DFT results

compound; symmetry; case; functional; remark; result; experiment
CuGe2O5; P-1; -; PBEsol; -; largest spin moment on one atom 0.614 μB; -
AlCoNiTi; F4̄3m, cubic; -; WC; doubtful; largest spin moment on one atom 0.497 μB; -
LiO₅PV; C2/m, monoclinic; -; PBEsol; -; "largest spin moment on one atom 0.978 μB; energy relative to the Pnma structure 74.85 meV/atom"; -
potassium manganese trifluoride (KMnF₃); I4/mcm, tetragonal; +1.5% uniaxial strain parallel to [001]; PBEsol; not the ground state; "largest spin moment on one atom 4.563 μB; magnetocrystalline anisotropy (positive for an easy axis) -0.002 meV/atom; magnetocrystalline anisotropy per volume (positive for an easy axis) -0.020 MJ/m³; orbital moment of the most magnetic element 0.000 μB; energy relative to the unstrained cell 0.752 meV/atom; uniaxial stress, positive in tension 1.282 GPa"; unstrained KMnF3 (Pnma): ordered moment = 4.8 μB (for Mn, 10 K, neutron powder diffraction)
CrHfF6; I4/mmm; spins ferromagnetic; LDA+U; -; largest spin moment on one atom 3.599 μB; -
MgV5O12; C2; -; r2SCAN+rVV10; -; largest spin moment on one atom 2.018 μB; -
FeGaI6; Cm; at 1 GPa; rev-vdW-DF2; -; largest spin moment on one atom 3.437 μB; -
As₂Cr₃O₈; P1̄, triclinic; -; r2SCAN+rVV10; not the ground state; largest spin moment on one atom 3.257 μB; -
C₄H₁₀Br₂CuN₁₀; P1̄, triclinic; -; LDA; -; largest spin moment on one atom 0.465 μB; -
chromium sesquisulfide (Cr₂S₃); R3̄c, rhombohedral; -; v2-sregTM; -; largest spin moment on one atom 2.501 μB; Cr2S3 (β, R-3): ordered moment = 1.36 μB (for Cr, 4.2 K, Cr II site)
HfVPtS6; Cm; -; r2SCAN+rVV10; -; largest spin moment on one atom 1.189 μB; -
F₆InSbV; P3, trigonal; ↑↑↓ spin order; LDA; -; "largest spin moment on one atom 2.280 μB; energy relative to the parallel start 0.029 meV per V atom"; -
CoPd₂Pt; I4̄m2, tetragonal; -; HSE06; -; largest spin moment on one atom 2.570 μB; -
CrO₈SSe; Cm, monoclinic; -; r2SCAN+D3(BJ); -; largest spin moment on one atom 2.242 μB; -
AgCsNpS₃; Cmcm, orthorhombic; -; r2SCAN; -; largest spin moment on one atom 3.173 μB; -
O₆SbSc₂Ti; R3, rhombohedral; -; LDA; -; largest spin moment on one atom 0.620 μB; -
Ga₂Mn₂S₅; P6₃/mmc, hexagonal; in the unit cell of Co₂Ga₂S₅; HSE06; -; largest spin moment on one atom 4.449 μB; -
Mn2Cl2BrI; Cm; spins parallel; r2SCAN+rVV10; -; largest spin moment on one atom 4.536 μB; -
iron monoboride (FeB); Pnma, orthorhombic; moments aligned ↑↑↓↓; r2SCAN; -; largest spin moment on one atom 2.006 μB; FeB (Pnma): ordered moment = 1.1 μB (for Fe, 4 K, magnetisation)
Bi₂Eu₃; R3̄c, rhombohedral; -; HSE06; -; largest spin moment on one atom 6.732 μB; -
InMo₃O₉; P6mm, hexagonal; uniaxial [0001] strain of +3.6%, laterally clamped; HSE06; -; largest spin moment on one atom 0.356 μB; -
Gd₂Pb₂Pd₃; Pbam, orthorhombic; -; PBE+U; -; largest spin moment on one atom 6.940 μB; -
H2MnO2; C2/m; -; vdW-DF-C09; -; largest spin moment on one atom 4.481 μB; H2MnO2 (P-3m1): ordered moment = 4.95 μB (powder, for Mn, low-temperature magnetic structure determination)
CsMnVF6; P312; -; r2SCAN; -; largest spin moment on one atom 4.600 μB; -
Fe₂PdTe₄; C2/m, monoclinic; -; HSE06; -; largest spin moment on one atom 2.911 μB; -
Ag₃As₂Ce; P3̄m1, trigonal; in the unit cell of CeAg₃Sb₂; HSE06; -; largest spin moment on one atom 0.991 μB; -
BrCoLaNb₂O₇; P4/mmm, tetragonal; -0.75% (001) biaxial strain; HSE06; -; largest spin moment on one atom 2.697 μB; -
F₆NiPd; R3̄, rhombohedral; +−+− spin arrangement; AM05; -; "largest spin moment on one atom 1.508 μB; energy relative to the parallel start 3.720 meV per Ni atom"; -
HfTe₈VZr₂; P2/m, monoclinic; -; HISS; -; largest spin moment on one atom 2.115 μB; -
AgCr₄HgSe₈; F4̄3m, cubic; moments aligned ↑↑↓↓; PBEsol; -; "largest spin moment on one atom 2.614 μB; energy relative to the parallel start 90.97 meV per Cr atom; density of states within about 0.4 eV of the Fermi level 0.502 states/eV per atom"; -
Cu₂GeMnS₄; I4̄2m, tetragonal; +2% (001) biaxial strain, out-of-plane dimension fixed; r2SCAN; -; "largest spin moment on one atom 4.365 μB; median energy of the optical transitions 4.753 eV; energy relative to the unstrained cell 7.241 meV/atom; mean in-plane stress, positive in tension 3.196 GPa"; unstrained Cu2GeMnS4 (Pmn21): ordered moment = 4.3 μB (for Mn, neutron diffraction)
Al₂CrNi₃; Cmmm, orthorhombic; parallel spin alignment; r2SCAN; -; largest spin moment on one atom 3.241 μB; -